Rh3Fe in #187 by r2SCAN meta-GGA => mass per unit volume 11.24 g cm⁻³, decomposition energy (negative if stable) 111 meV per atom, cohesive energy 5.26 eV per atom, density of states at the Fermi level 1.19 per eV per atom
Mn3RhAs4 in Pm by r2SCAN meta-GGA => enthalpy of formation -0.4 eV per atom
B (elemental boron) in #58 by r2SCAN meta-GGA => magnetization M 0.0 μB/atom
ReMnIr6 in P4/mmm by r2SCAN meta-GGA => shear modulus μ 212 GPa, Young's modulus of elasticity 522 GPa
LiBH3 in #12 by r2SCAN+rVV10 => mean atomic volume 7 Å³/atom
MgSnN2 (magnesium tin nitride) in #26 by AFQMC on the volume (with the RPA's size correction) => volume from auxiliary-field quantum Monte Carlo 13.86 Å³/atom, AFQMC volume correction -0.1 %, bulk modulus from auxiliary-field quantum Monte Carlo 139 GPa
Ni6La12Te(100) surface in #204, spin-unpolarized by r2SCAN meta-GGA => surface energy γ 0.8 J/m²
CuCrZrSe4 in Imma, (010) surface by r2SCAN meta-GGA => workfunction 5.1 eV
Ni3InN in Pm-3m by PBEsol+DMFT at 600 K with a fixed double counting, paramagnetic => paramagnetic DMFT band gap 0.0 eV, effective mass enhancement from dynamical mean-field theory 1.34, Sommerfeld constant per formula unit calculated within DMFT 4.1 mJ/(mol K²), largest instantaneous local magnetic moment along one axis from DMFT 1.02 μ_B, max. long-lived local moment mz (DMFT, PM phase) 0.00 μ_B
Ta2HfB6 in #191 by r2SCAN meta-GGA => enthalpy of formation -0.8 eV per atom
SrH4P2O6(101) surface in #2 by r2SCAN+rVV10 => surface energy γ 0.4 J/m²
Ca4NH5 in #164 by r2SCAN+rVV10 => magnetization M 0.0 μB/atom
Sc3TaH8 in I4/mmm, (112) surface by r2SCAN meta-GGA => workfunction 3.2 eV
LiBeBO3 in P-1 by HSE06 hybrid DFT => theoretical bandgap 8.2 eV
Pd4Ca2Ge3(130) surface in #64 by r2SCAN meta-GGA => workfunction 3.6 eV
ScS in P63/mmc by r2SCAN meta-GGA => mean atomic volume 18 Å³/atom [observed: ScS (Fm-3m): volume 17.23 Å³/atom (diffraction)]
α-gallium germanium telluride by HSE06 hybrid DFT => theoretical minimum direct energy gap 0.89 eV, theoretical E_gap with SO coupling 0.80 eV
MgLa2GeO6 in #148 by r2SCAN meta-GGA => mean atomic volume 12 Å³/atom
NiYP2 in #119 by r2SCAN meta-GGA => mean atomic volume 17 Å³/atom
CaLiAs in #62 by HSE06 hybrid DFT => theoretical bandgap 1.8 eV
Au2Rb6Se in #71 by r2SCAN+rVV10 => shear modulus μ 5 GPa, Young's modulus of elasticity 13 GPa
LiH (lithium hydride) in #225 by r2SCAN meta-GGA => mass per unit volume 0.82 g cm⁻³, cohesive energy 2.42 eV per atom [observed: density 0.8 g/cm³ (rock-salt), cohesive energy 467.56 kJ/mol, or 2.423 eV per atom (298 K)]
Nb3NiS6 in #182 by r2SCAN meta-GGA => mass per unit volume 5.04 g cm⁻³, decomposition energy (negative if stable) -9 meV per atom, cohesive energy 5.36 eV per atom, density of states at the Fermi level 0.37 per eV per atom [observed: density 5.15 g/cm³ (X-ray)]
NiPdGe2 in P21/m by r2SCAN meta-GGA => shear modulus μ 56 GPa, Young's modulus of elasticity 149 GPa